hexagonal NbTiN₂ (space group P6̄m2), using the HfTiN₂ cell parameters / LDA (VWN) / density of states N(E) averaged over approximately EF ± 0.2 eV 0.539 states/eV per atom / average Fermi velocity 3.608 10⁵ m/s
alpha-tin monoxide, under biaxial strain of +3.6% in the (001) plane / PBE+D3(BJ) / lowest zone-center optical phonon frequency (negative if imaginary) 102.5 cm⁻¹
tetragonal Co₂HfGa₂ (space group I4/mmm) / PET-OMat-S (machine-learned potential) / formation energy -0.24 eV/atom
tetragonal NaGaTe₂ (space group I4/mcm), using the NaInTe₂ cell parameters / GGA-PBEsol / calculated band gap Eg 0.21 eV
hexagonal CeYIr₆B₄ (space group P6/mmm) / GGA-PBEsol / density ρ 14.83 g/cc / average nearest-neighbor distance 2.367 Å / cell parameter a 5.396 Å / c-axis length 6.330 Å / ⟨d⟩ from the Ir site to its 4 NNs 2.221 Å
R8 silicon, under biaxial strain of +2% in the (0001) plane / spline MEAM (force field) (remark: doubtful: this method may have relaxed the cell to another structure than the given one) / atomic volume 17.5 Å³ per atom [expt.: unstrained Si (Fd-3m): volume 20.02 Å³/atom (diffraction)]
L11 NiCu (space group R-3m) / vdW-DF2 (remark: doubtful) / density of states N(E) averaged over approximately EF ± 0.2 eV 0.916 states/eV per atom / spin polarization ratio near the Fermi energy -32.52 %
CH (space group P-3m1), +1.5% shear strain between [11-20] and [1-100] / PBE+D3(BJ) / energy relative to the unstrained structure 1.133 meV atom⁻¹ / shear stress τ 3.809 GPa
rhombohedral ordered Ge₀.₂₅Si₀.₇₅ (space group R3m) / PET-MAD-S 1.6 (machine-learned potential) / atomic volume 20.8 Å³ per atom
rutile vanadium dioxide / LAK (remark: doubtful: it includes the strain energy of another functional's geometry) / formation energy -2.74 eV/atom [expt.: formation enthalpy -713 kJ/mol, or -2.46 eV/atom (tetragonal)]
hexagonal Zr₁₀Al₃Sn₃ (space group P6̄2m) / SevenNet-0 (machine-learned potential) / formation energy -0.48 eV/atom
hexagonal TiGe (space group P6₃/mmc) / MACE-MPA-0 (machine-learned potential) / Hill-averaged shear modulus GH 24.11 GPa / Young's modulus E in the Hill approximation 66.50 GPa
MoSn2Se6 (space group C2/m) / rev-vdW-DF2 / ⟨d⟩ from the Se site to its 3 NNs 2.699 Å
orthorhombic VTiSi₄ (space group F222) / GGA-PBEsol / formation energy -0.61 eV/atom
orthorhombic ordered Ba₀.₅Sr₀.₅ZrO₃ (space group Imm2), under biaxial strain of -2% in the (010) plane / SevenNet-l3i5+D3(BJ) (machine-learned potential) / energy relative to the unstrained structure 12.93 meV atom⁻¹ / ⟨σ∥⟩ (tension positive) -7.289 GPa
trigonal ordered In₀.₅Sc₀.₅N (space group P3m1) / GGA-PBEsol / lowest zone-center optical phonon frequency (negative if imaginary) 121.5 cm⁻¹ / mean high-frequency relative permittivity 6.944
WMoCo6 (space group P-6m2) / MS2 (remark: doubtful: it includes the strain energy of another functional's geometry) / formation energy -0.05 eV/atom
orthorhombic EuZrSe₃ (space group Pnma) / PBE+U / cell parameter a 9.029 Å / b-axis length 3.977 Å / c-axis length 14.52 Å [expt.: a = 8.849, b = 3.937, c = 14.348 Å (diffraction, on the paper's own axes)]
trigonal CoAgCu (space group P3m1), under biaxial strain of -3% in the (0001) plane / GGA-PBE / atomic volume 13.2 Å³ per atom
monoclinic GaAlO₃ (space group Cm), under biaxial strain of -0.75% in the (100) plane / GGA-PBEsol / calculated band gap Eg 3.15 eV [expt.: GaAlO3 (alloy, R-3c): band gap 6.45 eV (film, XPS energy-loss onset)]
Sn2SeTe (space group P4/mmm), +0.75% biaxial strain in the (100) plane / MACE-MPA-0 (machine-learned potential) / atomic volume 30.5 Å³ per atom
tetragonal PtFeCo (space group I4mm) / GGA-PBE / atomic volume 13.0 Å³ per atom
orthorhombic NbWCAs (space group Pmma) / PET-MAD-S 1.6 (machine-learned potential) (remark: without LO-TO splitting) / maximum zone-center phonon frequency (no LO-TO splitting) 794 cm⁻¹
tetragonal CsPbBrCl₂ (space group P4/mmm), uniaxially strained by +2.25% along [001] / GGA-PBE / effective mass of electrons 0.24 m_0
rhombohedral Mg₂AsBr (space group R3̄m), under biaxial strain of +0.5% in the (101̄0) plane / PET-OMAD-S (machine-learned potential) / atomic volume 22.6 Å³ per atom
MnPtNi2 (space group Cmmm) / PET-OMat-S (machine-learned potential) (remark: not the ground state) / formation energy -0.16 eV/atom
orthorhombic ZnCrFeO₄ (space group Imma) / PBE+U / formation energy -2.01 eV/atom
chalcopyrite lithium indium diselenide (space group I4̄2d) / GGA-PBE / calculated lowest direct bandgap 1.584 eV [expt.: LiInSe2 (Pna21): band gap 2.85 eV]
trigonal VWCO (space group P3m1) / GGA-PBE / elastic stiffness constant C44 -46.29 GPa
hexagonal FeVN₂Br₂ (space group P6̄m2) / rev-vdW-DF2 / density of states N(E) averaged over approximately EF ± 0.2 eV 0.374 states/eV per atom / spin polarization ratio near the Fermi energy 61.08 % / maximum local spin moment 3.304 μB
orthorhombic HfTiN (space group Cmmm) / GGA-PBE / atomic volume 13.9 Å³ per atom
SnSiO4 (space group P2) / r²SCAN / effective mass of electrons 0.48 m_0